Simulation summary

Crystal  Symmetry  Case  Theory  Remark  Highest zone-center phonon [cm⁻¹]  measured
W₂Ta  Fmmm  -  MACE-MPA-0 (machine-learned potential)  without LO-TO splitting  184  -
SnSiO₄  P2  -  rigid-ion Morse (force field)  without LO-TO splitting  994  -
RuFe  Pm-3m  -  GGA-PBEsol  not the ground state; without LO-TO splitting  198  -
AgLiCl₂  P3m1  -  GGA-PBE  without LO-TO splitting  321  -
Sr₃SeTe₂  P-6m2  -  GGA-PBEsol  without LO-TO splitting  172  -
rock-salt PbTe  Fm-3m  (110) in-plane biaxial strain of -1%  GGA-PBE  without LO-TO splitting  41  unstrained PbTe (rock salt, Fm-3m): highest zone-centre phonon = 18 cm⁻¹ (5 K, optical spectroscopy)
ZnCdSeTe  R3m  ε = +1.5% along [1-100], all other strain components zero  PET-MAD-S 1.6 (machine-learned potential)  without LO-TO splitting  200  -
AlLa₆Mg  P4/mmm  -  r2SCAN+D3(BJ)-ATM  without LO-TO splitting  188  -
anatase HfO2  I41/amd  -  SevenNet-l3i5 (machine-learned potential)  without LO-TO splitting  617  HfO2 (monoclinic, P21/c): highest zone-centre phonon = 774 cm⁻¹ (highest Raman-active mode, Raman spectroscopy)
α-AlLiO₂  R-3m  -  r²SCAN  without LO-TO splitting  733  -
GeSi₇  P-43m  (001) in-plane biaxial strain of -1.2%  GFN1-xTB (tight binding)  without LO-TO splitting  451  -
CoPtGeSi  Pm  -  SevenNet-l3i5 (machine-learned potential)  without LO-TO splitting  351  -
delafossite InCuO₂  R-3m  -  r²SCAN  without LO-TO splitting  669  highest zone-centre phonon = 678 cm⁻¹ (3-layer polytype, powder, Raman)
In₂O₃  P-4m2  -  r²SCAN  without LO-TO splitting  623  In2O3 (Ia-3): highest zone-centre phonon = 636 cm⁻¹ (at 10 K, by Raman spectroscopy, on a single crystal)
perovskite AlTi₃N  -  at a pressure of 6 GPa  PET-MAD-S 1.6 (machine-learned potential)  without LO-TO splitting  705  -
zinc-blende InAs  F-43m  (001) in-plane biaxial strain of -2%  GFN1-xTB (tight binding)  without LO-TO splitting  235  unstrained InAs (zincblende, F-43m): highest zone-centre phonon = 217.4 cm⁻¹ (300 K, polarized micro-Raman)